As measured, unstrained Pd3P2S8 (P-3m1) has a highest zone-centre phonon of 720 cm⁻¹ (Raman). We ran PBE+D3(BJ) on Pd3P2S8 (space group P-3m1) (+3% uniaxial strain along [1-100], other dimensions held) (remark: without LO-TO splitting) and found that its top zone-centre optical mode is 700 cm-1.
We ran DFT-PBE on HfO<sub>6</sub>Pb<sub>2</sub>Ta (space group #123) and found that its N(E) within ~0.2 eV of E<sub>F</sub> is 0.365 states/eV per atom.
When GeSSe (space group #156) ((0001) plane strained biaxially by -0.8%) is calculated with PBE+D3(BJ), the lowest Γ-point phonon frequency excluding acoustic modes (imaginary reported as negative) is 125.9 cm-1.
When C<sub>5</sub>PtSi<sub>5</sub>Sn (space group #156) is calculated with SevenNet-l3i5 (machine-learned potential), the Voigt–Reuss–Hill shear modulus is 74.01 GPa, the E<sub>VRH</sub> is 195.3 GPa, the stiffness matrix element C11 is 283.3 GPa, the stiffness matrix element C12 is 128.2 GPa, the stiffness matrix element C13 is 101.8 GPa and the stiffness matrix element C33 is 400.3 GPa.
We ran MEAM (force field) on Co<sub>6</sub>FeMn (space group #123) and found that its lowest Γ-point phonon frequency excluding acoustic modes (imaginary reported as negative) is 136.1 cm-1.
When potassium metaantimonate (space group #148) ([0001]–[11-20] shear strain: +6.75%) is calculated with rev-vdW-DF2, the calculated lowest direct bandgap is 2.710 eV.
We ran MACE-MPA-0 (machine-learned potential) on CoMnNiPd (space group #47) and found that its volume per atom is 12.8 Å³/atom.
We ran vdW-DF2 on Li2PdIn (space group F-43m) (on the lattice of Li2PdAl) (remark: without LO-TO splitting) and found that its top zone-centre optical mode is 411 cm-1.
In the lab, GaS (3-layer polytype, R-3m) shows a band gap of 2.55 eV (film, room-temperature photoluminescence). We ran GW (G₀W₀@PBE) on GaS (space group R-3m) and found that its calculated energy gap is 2.41 eV.
When Ga<sub>3</sub>Li (space group #221) (using the LiAl<sub>3</sub> cell parameters) is calculated with DFT-PBEsol (remark: without LO-TO splitting), the top zone-centre optical mode is 314 cm-1.
We ran HSE06@PBE on germanium difluoride (space group #62) (+3% strain along [010], no Poisson relaxation) and found that its calculated energy gap is 5.29 eV.
When O<sub>6</sub>SeW (space group #123) is calculated with DFT-PBE, the ΔH<sub>f</sub> is -1.00 eV per atom.